CuSeS (Pca2₁, no. 29), +3% biaxial strain parallel to (001); GGA-PBE; DOS near EF (about ±0.4 eV): 0.582 states/eV per atom; strain energy: 8.261 meV atom⁻¹; mean in-plane normal stress in the tension-positive convention: 2.037 GPa
Ge₂SiN₄ (Imma, no. 74), -2% biaxial strain parallel to (001); GGA-PBE; cell parameter a: 5.621 Å; unit-cell edge length b: 5.649 Å; lattice parameter c: 8.269 Å; crystallographic density Dx: 5.802 g/cm3; average nearest-neighbour interatomic distance: 1.896 Å; min. Ge–1NN distance: 1.874 Å
chalcopyrite AlAgS₂; GGA-PBEsol; Voigt–Reuss–Hill shear modulus: 20.92 GPa; modulus of elasticity (Hill average): 57.40 GPa; elastic stiffness coefficient c11: 95.51 GPa; elastic stiffness coefficient c12: 66.53 GPa; elastic stiffness coefficient c13: 65.29 GPa
delafossite LaCuO2 (R-3m); PET-OMAD-S (machine-learned potential); volume: 18.0 Å^3/atom; vs experiment: volume 18.10 Å³/atom (diffraction)
PbCs₂ClF₆ (Fm-3m, no. 225); GGA-PBEsol; enthalpy of formation: -1.99 eV atom⁻¹
Cd₄S₂SeTe (P3m1, no. 156); GGA-PBEsol; cell parameter a: 4.269 Å; lattice parameter c: 14.00 Å; crystallographic density Dx: 5.415 g/cm3; average nearest-neighbour interatomic distance: 2.570 Å
PbNi₄MgSi₂ (P-6m2, no. 187); GGA-PBEsol; crystallographic density Dx: 7.978 g/cm3; average nearest-neighbour interatomic distance: 2.410 Å; cell parameter a: 3.891 Å; lattice parameter c: 8.296 Å; average of the 14 shortest interatomic distances from the Mg site: 2.730 Å
SnGeSSe (Pmc2₁, no. 26), -2% biaxial strain parallel to (001); rev-vdW-DF2; strain energy: 5.793 meV atom⁻¹; mean in-plane normal stress in the tension-positive convention: -1.917 GPa
SnAu₃ (P-6m2, no. 187), P = 2.5 GPa; LDA; DOS near EF (about ±0.2 eV): 0.312 states/eV per atom; average Fermi velocity: 11.43 10⁵ m/s
ordered Sc₀.₆In₀.₄N (R-3m, no. 166); GGA-PBE; theoretical Eg (direct): 1.849 eV
CdPb₂SeTe₂ (P3m1, no. 156), P = 3 GPa; PET-OMAD-S (machine-learned potential); volume: 27.8 Å^3/atom
rock-salt MgO; GGA-PBEsol; theoretical Eg (direct): 4.650 eV; vs experiment: band gap 7.7 eV (rock salt)